| formula | space group | method | remark | result | experimental value |
|---|---|---|---|---|---|
| amorphous SiO2/HfO2 with an oxide layer of Li | - | r2SCAN | a learned potential made the glass | Δt (thickness added to the stack) 0.933 Å; ΔE per cation vs. crystalline oxide -0.666 eV | - |
| AlHf2N MAX phase | - | r2SCAN | - | bulk modulus B 166 GPa | - |
| Sb(0001) contact to 1L SnSe | - | r2SCAN+rVV10 | - | rigid work of separation 0.364 J m-2; interface distance d 3.19 Å; WF of the contact 4.16 eV; vacuum level (VL) shift due to the added sheet -0.0114 eV | - |
| R-3c LaAlO3(0001) on P63mc GaN(10-10), fit 2 | - | r2SCAN+rVV10 | - | ideal work of separation 1.65 J m-2; minimum distance across the interface d_min 1.88 Å; interface dipole barrier -1.38 eV | - |
| Ta(110) grown on hexagonal BN(0001) | - | r2SCAN+rVV10 | - | minimum distance across the interface d_min 2.29 Å; interface dipole barrier 1.53 eV | - |
| ScAlN2(010) [wurtzite (10-10)]/rhombohedral Al2O3(01-12) interface | - | r2SCAN+rVV10 with HSE06 band edges | - | valence band offset Ev(ScAlN2) − Ev(Al2O3) 1.92 eV; conduction band offset Ec(ScAlN2) − Ec(Al2O3) -2.07 eV | - |
| TaHfC2 | Fd-3m, cubic | r2SCAN | - | shear modulus of elasticity 221 GPa; modulus of elasticity 530 GPa | TaHfC2 (alloy, Fm-3m): Young's modulus 523.8 GPa |
| CsK2LuNb2O8 | P-3 | r2SCAN | - | volume per atom 18.0 Å3/atom | - |
| 2D heterostructure Mo0.75W0.25Se2/MoSSe | - | r2SCAN+rVV10 | - | interlayer binding energy 17.5 meV/Å^2; interlayer separation 3.54 Å; interfacial dipole step ΔV 0.0222 eV | - |
| P63/mmc Ti(0001) on F-43m GaSb(111)A, fit 2 | - | r2SCAN+rVV10 | this method failed a lab check: work of separation | ideal work of separation 2.80 J m-2 | - |
| 2D heterostructure ZrS2/HfSe2 | - | r2SCAN+rVV10 with HSE06 band edges | this method failed a lab check: barrier for holes | valence band offset Ev(HfSe2) − Ev(ZrS2) 1.09 eV | - |
| MgO(100) grown on MgSe(100), fit 2 | - | r2SCAN+rVV10 | - | ideal work of separation 0.441 J m-2; minimum distance across the interface d_min 2.05 Å; interface dipole barrier -0.854 eV | - |